Computed values

* Ba₂SrCr₃O₉ [P1]: PBE+U lattice constant a 5.686 Å, lattice constant b 5.697 Å, lattice constant c 7.740 Å
* CoPtPdNi [Pmmm]: PBEsol volume 12.8 Å³ per atom
* TiW₂NbC₄ [Pmm2], at a pressure of 10 GPa: r²SCAN lattice constant a 2.939 Å, lattice constant b 5.589 Å, lattice constant c 5.118 Å, density 10.99 g/cm³, mean distance to the nearest neighbour 2.169 Å, shortest distance from Nb to its first shell of neighbours 2.224 Å
* B2 RuAl [Pm-3m]: PBE volume 13.6 Å³ per atom; vs measured: volume = 13.39 Å³/atom (diffraction)
* TiMoCoNi [F4̄3m]: EAM (force field) volume 14.1 Å³ per atom
* MnFeCo₂Ni₄ [C2/m], ε_[001] = -3.6%, uniaxial: PBEsol volume 10.4 Å³ per atom
* Au₃Ag₃Sn₂ [Pmm2]: LDA volume 17.8 Å³ per atom
* NdOI [P4/nmm]: LDA (VWN) theoretical band gap 0.00 eV
* NiSO₄ [Cmcm]: LDA largest spin moment on one atom 1.602 μB; vs measured: ordered moment = 2.1 μB (CrVO4 type, for Ni, neutron diffraction)
* ordered MoAs₀.₅P₀.₅ [P6̄m2]: PBEsol (remark: without LO-TO splitting) highest zone-center phonon 424 cm⁻¹
* ordered Ga₀.₂₅Al₀.₇₅N [P3m1]: r²SCAN hole mass (harmonic mean over directions) 0.731 m_e
* ordered Mg₀.₂Cd₀.₂Hg₀.₆Te [Imm2]: PET-OMat-S (machine-learned potential) lowest optical phonon at the zone centre (negative if imaginary) 21.62 cm⁻¹